Computed values

According to DFT (PBEsol), FeAu₇ [I4/mmm, #139] (+2% uniaxial deformation along [110]) has an avg. transverse strain ε_T of -0.900 %.
At the DFT (PBE) level, anatase-type tin(IV) oxide (remark: doubtful; without LO-TO splitting) shows a highest optical phonon frequency at Γ of 699 cm-1. In experiments on SnO2 (rutile, P42/mnm), the highest zone-centre phonon is 777 cm⁻¹ (single crystal, B2g mode).
According to DFT-LDA, Pb₃ZrTi₂O₉ [Pm, #6] (remark: doubtful) has an effective mass of electrons of 0.90 m₀.
At the DFT (PBEsol) level, ordered Ga₀.₅Al₀.₅N [P3m1, #156] shows a unit cell dimension a of 3.147 Å, a lattice parameter c of 15.28 Å, a mass density of 4.743 g/cc and a mean nearest-neighbour (NN) spacing of 1.910 Å.
According to WC, PdRuFe₄ [Cmme, #67] (remark: doubtful: it includes the strain energy of another functional's geometry) has a heat of formation of 0.28 eV/atom.
At the PET-OMAD-S (machine-learned potential) level, ordered Ta₀.₂₅Nb₀.₇₅N [P6̄m2, #187] shows a heat of formation of -1.36 eV/atom.
At the r2SCAN+SOC level, AuCu3-type LaPb₃ (under biaxial strain of -2% in the (001) plane) (remark: doubtful) shows an avg. Fermi velocity v_F of 4.338 10⁵ m/s.
At the DFT (PBEsol) level, Pb3S2Se [P-3m1] (remark: without LO-TO splitting) shows a highest optical phonon frequency at Γ of 228 cm-1.
At the BLYP level, ZrSi₃C₂Ge₂ [R3m, #160] shows a computed VBM–CBM gap of 0.00 eV.
According to r2SCAN meta-GGA, SnGeSi2O8 [C2] (+2% biaxial strain in the (010) plane) has a mean atomic volume of 15.6 Å3/atom.
According to PBE0@PBE, SiGe3C4 [P-43m] (-1% uniaxial strain along [001]) has a computed VBM–CBM gap of 3.00 eV.
According to r2SCAN meta-GGA, D019 Ti3Ga [P63/mmc] (remark: without LO-TO splitting) has a highest optical phonon frequency at Γ of 297 cm-1.
According to TPSS, calcium fluoride hydride [F4̄3m, #216] has a computed smallest direct gap of 5.612 eV.
According to vdW-DF2, a sheet of SnSSe has a computed smallest direct gap of 0.732 eV.
According to PET-OMat-S (machine-learned potential), Co₃In₂ [R3̄m, #166] has a heat of formation of 0.11 eV/atom.
At the DFT (PBE) level, WTi₂V₂C₅ [R3m, #160] shows a heat of formation of -0.55 eV/atom.
According to DFT (PBEsol), Mg2CdZn2Te5 [Imm2] (+0.75% biaxial strain in the (010) plane) has an E(ε) − E(0) of 0.803 meV/atom and a mean in-plane stress σ_∥ (positive = tensile) of 0.547 GPa.
According to DFT (PBEsol), MgZn₂S₃ [Cm, #8] (Imm2 configuration) has a computed VBM–CBM gap of 2.36 eV.
According to PET-OMat-S (machine-learned potential), Cs₂AgYBr₆ [P4/mmm, #123] (remark: without LO-TO splitting) has a highest optical phonon frequency at Γ of 208 cm-1.
According to DFT (PBEsol), Mn2STe [R-3m] (-1.2% uniaxial strain along [0001]) has a magnetic moment of 0.00 μB per atom.
At the DFT (PBEsol) level, CuHf [Pm3̄m, #221] (remark: doubtful) shows a magnetic moment of 0.19 μB per atom.
At the DFT (PBEsol) level, ordered PbS₀.₅Se₀.₅ [C2/m, #12] (under biaxial strain of +2% in the (001) plane) (remark: doubtful: the gap is so narrow that the bands may be crossed or inverted) shows a computed VBM–CBM gap of 0.04 eV. In the lab, unstrained PbS0.5Se0.5 (alloy, Fm-3m) shows a band gap of 0.33 eV (300 K).
According to MACE-MPA-0 (machine-learned potential), AgAlC₂O₆ [R3̄, #148] has a polycrystalline shear modulus in the Voigt-Reuss-Hill approximation of 35.83 GPa, a Young's modulus E in the Hill approximation of 94.26 GPa, an elastic tensor component C11 of 220.6 GPa, an elastic tensor component C12 of 73.29 GPa, an elastic tensor component C13 of 54.87 GPa and an elastic tensor component C33 of 75.94 GPa.
According to r2SCAN+rVV10, PbSnSSe [Amm2, #38] (-1% uniaxial deformation along [100]) has a harmonic mean of the directional hole effective masses of 0.166 m₀, an E(ε) − E(0) of 0.505 meV/atom and a uniaxial stress (tension positive) of -0.597 GPa.